crystal & space group & case & method & remark & result & expt. \\
\hline
cubic perovskite BaRuO$_{3}$ & - & - & LDA (VWN) & doubtful & net magnetization 0.12 Bohr magnetons per atom & saturation moment per atom 0.16 μB (3C cubic perovskite) \\
NaTl$_{2}$TaO$_{4}$ & Cm & - & LDA & - & electron effective mass 0.63 m_e & - \\
KLi$_{2}$SbS$_{4}$ & I$\bar{4}$2m & - & HSE06 & - & volume 24.2 Å3/atom & - \\
ZnGaAlS$_{4}$ & I$\bar{4}$ & - & HSE06 & - & computed smallest valence-to-conduction band gap at the same k-point 4.073 eV & - \\
Zr$_{4}$Sn$_{2}$CN & P$\bar{3}$m1 & - & PET-OMat-S (machine-learned potential) & - & K$_{0}$ 129 GPa & - \\
In$_{2}$Ga$_{5}$As$_{7}$ & R3m & - & PBEsol & - & min. optical phonon freq. at Γ (imag. as negative) 29.07 cm^-1 & - \\
AgAcPb$_{2}$Se$_{4}$ & I4/mmm & - & r²SCAN & without LO-TO splitting & highest-frequency Γ mode without LO–TO splitting 159 cm^-1 & - \\
Cs$_{2}$KAc$_{3}$Te$_{6}$ & C2/m & - & HSE06 & - & formation enthalpy -1.72 eV per atom & - \\
BN & P$\bar{6}$m2 & - & r²SCAN+rVV10 & - & ρ 2.339 g/cm³; avg. NN distance r$_{NN}$ 1.444 Å; lattice parameter a 2.500 Å; min. NN distance for B 1.444 Å & a = 2.504, c = 6.674 Å (α-BN, graphite type); BN (cubic (borazon), F-43m): density 3.45 g/cm³ (single crystal) \\
CsRbTe & P4/nmm & +3% isotropic strain within the (001) plane & PBEsol & - & ΔE vs. the undeformed cell 5.971 meV per atom; average of the two in-plane principal stresses (tension taken as positive) 0.600 GPa & - \\
InGaAl2Sb2As2 & Cm & +3.6% uniaxial strain along [010], other dimensions held & HSE06 & - & computed bandgap energy 0.86 eV & - \\
InGa$_{2}$AlP$_{4}$ & C2/m & - & r²SCAN & - & volume 17.8 Å3/atom & - \\
Pd3In & Pm-3m & +1.6% uniaxial strain along [110] & r²SCAN & - & density of states within about 0.2 eV of the Fermi energy 0.722 states/eV per atom; Fermi velocity averaged over the Fermi surface 3.930 10⁵ m/s; ΔE vs. the undeformed cell 1.095 meV per atom; σ$_{uniaxial}$ (tensile > 0) 1.430 GPa & - \\
Nb$_{3}$C$_{2}$ & P4/mbm & at the lattice parameters of Nb$_{3}$B$_{2}$ & HSE06 & without LO-TO splitting & highest-frequency Γ mode without LO–TO splitting 529 cm^-1 & - \\
Cs2LaAgBr6 & Fm-3m & - & PBEsol & without LO-TO splitting & highest-frequency Γ mode without LO–TO splitting 182 cm^-1 & - \\
TiRh$_{3}$ & Pm$\bar{3}$m & +3% uniaxial strain parallel to [001] & r²SCAN & - & volume 14.1 Å3/atom & unstrained TiRh3 (Pm-3m): volume 13.96 Å³/atom (diffraction) \\
La$_{4}$Pt$_{2}$Cu$_{3}$Ag$_{3}$ & Fmm2 & - & HSE06 & doubtful: it relaxed to a cell whose proportions differ from the given one's by over 8% & density of states within about 0.4 eV of the Fermi energy 0.550 states/eV per atom; ΔE$_{mix}$ vs. Pmm2 La$_{2}$PtCu$_{3}$ and Pmm2 La$_{2}$PtAg$_{3}$ 13.31 meV per atom & - \\
MoCuNi$_{2}$ & I4/mmm & - & PBEsol & - & ρ$_{0λ}$ within the basal plane 8.666 10⁻¹⁶ Ω m²; bulk resistivity × MFP, c direction 11.14 10⁻¹⁶ Ω m²; Voigt-Reuss-Hill Poisson ratio ν$_{VRH}$ 0.363; longitudinal sound velocity v$_{l}$ (polycrystalline) 5.856 km s⁻¹; aggregate shear-wave velocity V$_{S}$ 2.717 km s⁻¹; θ$_{D}$ from elastic constants 400.8 K & - \\
Sc$_{2}$O$_{2}$ClBr & P4mm & - & r²SCAN & - & electron effective mass 3.05 m_e & - \\
Sr3CaMg2 & P4/mmm & - & PBEsol & - & ρ(300 K) 32.9 μΩ-cm & - \\
RbBiSTe & R3m & - & PBEsol & - & min. optical phonon freq. at Γ (imag. as negative) 54.62 cm^-1; average electronic part of the relative permittivity 9.841; n$_{avg}$ (long-wavelength limit, mean over directions) 3.137 & - \\
Y2AuZn & Pm & - & vdW-DF3-opt2 & - & volume 23.0 Å3/atom & - \\
PtSi4C4Sn & P3m1 & +0.5% biaxial strain in the (11-20) plane & HSE06 & - & density of states within about 0.2 eV of the Fermi energy 0.135 states/eV per atom; ΔE vs. the undeformed cell 0.900 meV per atom; average of the two in-plane principal stresses (tension taken as positive) 2.060 GPa & - \\
In$_{2}$GaAlP$_{4}$ & P3m1 & P = 8 GPa & HSE06 & without LO-TO splitting & highest-frequency Γ mode without LO–TO splitting 488 cm^-1 & - \\